First-principles data

CdCl₄K₂ (space group No. 12) by r2SCAN → electron effective mass m* 0.46 m_0
CdPb₃SeTe₃ (space group No. 8), ε_biax = +2% in the (001) plane by GFN1-xTB (tight binding) → strain energy 7.048 meV per atom, average in-plane normal stress (+ tensile, − compressive) 1.943 GPa
Ta2NiAs (space group P21/m) by MACE-MPA-0 (machine-learned potential) → E_f -0.4 eV/atom
MoTa₂Ti (space group No. 216) by PET-OMat-S (machine-learned potential) → mean atomic volume 17 Å3/atom
2H-CrCuO₂, ε_biax = -1.5% in the (0001) plane by MACE-MPA-0 (machine-learned potential) → mean atomic volume 11 Å3/atom; vs experimental value: unstrained CrCuO2 (P63/mmc): volume 10.92 Å³/atom (diffraction)
RuFeCoGa (space group F-43m) by r2SCAN → magnetic moment per atom 1.2 Bohr magnetons per atom
BCIn₂Ir₂Rh₄ (space group No. 139) by SCAN → density of states within about 0.2 eV of the Fermi energy 0.499 states/eV per atom
Pt3Al (space group Pm-3m), -1% biaxial strain in the (111) plane by r2SCAN → density of states within about 0.2 eV of the Fermi energy 0.638 states/eV per atom, mean Fermi speed 4.037 10⁵ m/s, strain energy 4.312 meV per atom, average in-plane normal stress (+ tensile, − compressive) -4.826 GPa
NiPdPt₄ (space group No. 65) by MACE-MPA-0 (machine-learned potential) (remark: without LO-TO splitting) → highest phonon wavenumber at q = 0 (without LO–TO splitting) 199 1/cm
CaLa₂O₄ (space group No. 227), keeping the CaY₂O₄ lattice by HSE06+BSE (remark: doubtful) → ground-state direct-exciton binding energy 0.593 eV, refractive index n at 589 nm with electron-hole interaction 2.053
TaS2 (space group Pa-3) by MACE-MPA-0 (machine-learned potential) (remark: doubtful: it includes the strain energy of another functional's geometry) → total-energy difference E − E_P42/mnm 291.6 meV per atom
Cd₃OSi (space group No. 74) by PBEsol → density of states within about 0.2 eV of the Fermi energy 0.200 states/eV per atom